Calculated properties

crystal; space group; system; method; remark; result; experimental value
MgCdHg2Se4; P3m1; -; r2SCAN; doubtful: the gap is so narrow that the bands may be crossed or inverted; computed smallest direct gap 0.126 eV; -
LaScWO6; P312; -; DD-RSH-CAM; -; computed smallest direct gap 5.900 eV; -
ordered In0.2Al0.8P0.2Sb0.8; I-4; at 1.5 GPa; HSE06; -; computed smallest direct gap 2.073 eV; -
ordered Hf0.5Zr0.5S0.25Se1.75; P3m1; (0001) biaxial strain, ε = +3%; r2SCAN; -; computed smallest direct gap 1.247 eV; -
BaLa2MgS5; I4/mcm; uniaxial strain ∥ [110]: +2%; mBJ; -; computed smallest direct gap 2.178 eV; -
Mg2Zn4Se5Te; Cm; -; GW (G₀W₀@r2SCAN); -; computed smallest direct gap 2.449 eV; -
Zn3SnHg2S6; P1; uniaxial strain ∥ [100]: -2.4%; HSE06; -; "computed smallest direct gap 1.903 eV; energy relative to the unstrained cell 1.898 meV/atom; uniaxial stress, positive in tension -1.044 GPa"; -
Ca2ZnO3; P-3m1; lattice fixed to that of Ca2CdO3; HSE06; -; computed smallest direct gap 4.090 eV; -
Cs2HfO3; Cmce; -; LDA; -; computed smallest direct gap 3.265 eV; -
RbLi2BrCl2; Immm; uniaxial strain ∥ [010]: +1.6%; N12-SX; -; computed smallest direct gap 6.107 eV; -
In5AlGa2PAs7; Pm; -; GW (G₀W₀@HSE06); -; computed smallest direct gap 0.874 eV; -
CdSnO2; Pmm2; at 8 GPa; HISS; -; computed smallest direct gap 1.684 eV; -
LaF3; P6_3/mmc; uniaxial strain ∥ [0001]: +1%; HSE06; -; "computed smallest direct gap 9.644 eV; median energy of the optical transitions 14.97 eV"; unstrained LaF3 (P-3c1): band gap 9.7 eV
PtS2; R-3m; -; HSE06+D3; -; computed smallest direct gap 2.294 eV; -
Li2UO4; I4/mmm; -; HSE06; -; computed smallest direct gap 4.337 eV; -
ordered Ga0.25Al0.75P0.75As0.25; P3m1; -; HSE06; -; "computed smallest direct gap 2.454 eV; shear modulus (Hill average) 49.78 GPa; Young's modulus (Hill average) 125.0 GPa; elastic constant C11 158.5 GPa; elastic constant C12 55.92 GPa; elastic constant C13 39.55 GPa"; -
ordered SnCdS1.5Se0.5; Pmm2; -; HSE06; -; "computed smallest direct gap 1.157 eV; median energy of the optical transitions 5.082 eV"; -
SnH3BrClF; Pnma; -; r2SCAN+D3(BJ); -; computed smallest direct gap 2.950 eV; -
SrCdGe2As4; P1; -; HSE06; -; "computed smallest direct gap 0.695 eV; hole mass (harmonic mean over directions) 0.324 m_e"; -
LaYCu2O4; P-3m1; -; DSH; -; computed smallest direct gap 4.849 eV; -
MgLa2TiO6; R-3; -; AM05+SOC; -; computed smallest direct gap 3.284 eV; -
C28H22O2S4; P21/c; at 3 GPa; HSE06+D3(BJ); -; computed smallest direct gap 1.848 eV; -
C6H12Te2; P-1; -; r2SCAN; -; computed smallest direct gap 1.441 eV; -
Hf3Ti3S2Se10; Cm; lattice fixed to that of Hf3Zr3S2Se10; HSE06+D3(BJ); -; computed smallest direct gap 0.883 eV; -
In2AlGaSe4; P1; -; PBEsol; -; computed smallest direct gap 0.733 eV; -
LaScO2Se; Cmcm; +3.6% uniaxial strain along [100], other dimensions held; HSE06; -; "computed smallest direct gap 3.021 eV; energy relative to the unstrained cell 11.41 meV/atom; uniaxial stress, positive in tension 5.731 GPa"; -
Pb3Mg2Se5; R-3m; -; HSE06; -; computed smallest direct gap 1.070 eV; -
ordered Cd0.5Hg0.5SiP2; I-4; -; HSE06; -; "computed smallest direct gap 2.006 eV; hole mass (harmonic mean over directions) 0.286 m_e"; -
Ga4C3; R-3m; lattice fixed to that of Al4C3; PBEsol; -; computed smallest direct gap 1.503 eV; -
Sc2S3; Fddd; -; r2SCAN+D3(BJ); -; computed smallest direct gap 1.333 eV; optical gap 2.53 eV (at an unstated temperature, by diffuse reflectance, on a powder)
KBiHf2O6; R3; -; HSE06; -; "computed smallest direct gap 5.063 eV; shear modulus (Hill average) 77.39 GPa; Young's modulus (Hill average) 185.5 GPa; elastic constant C11 226.6 GPa; elastic constant C12 67.66 GPa; elastic constant C13 42.22 GPa"; -
Li6UO6; R-3m; (0001) biaxial strain, ε = +2%; DSH; -; computed smallest direct gap 6.478 eV; -